First-principles data

## La8PtUTa6O32 in P1
r2SCAN results
calculated band gap: 1.4 eV

## In2GeTe6 in C2/c
DD-RSH-CAM with spin-orbit coupling results
calculated band gap: 1.3 eV

## AlNbCl8 in Cmcm
HSE06 results
calculated band gap: 3.2 eV

## Ga4As3P in P-43m
HSE06 results
calculated band gap: 1.7 eV
lab value: Ga4As3P (alloy, F-43m): band gap 1.72 eV (film, photoluminescence)

## Mn2FeRh4Sb in I41/amd
r2SCAN results
calculated band gap: 0.0 eV

## thallic phosphate in Pnma
HSE06 results
calculated band gap: 2.9 eV

## Ba2NiO4 in I4/mmm
r2SCAN results
calculated band gap: 0.0 eV

## Sr12BiTa7O32 in P1
HSE06 results
calculated band gap: 3.6 eV

## Ba2ZnSF4 in Amm2
HSE06 results
calculated band gap: 4.4 eV

## BiRh2O3F3 in P31m
r2SCAN+rVV10 results
calculated band gap: 1.5 eV

## delafossite LaCuO2
r2SCAN results
calculated band gap: 2.7 eV

## Li2InGaTe4 in I-4
an optimally tuned hybrid with spin-orbit coupling results
calculated band gap: 2.7 eV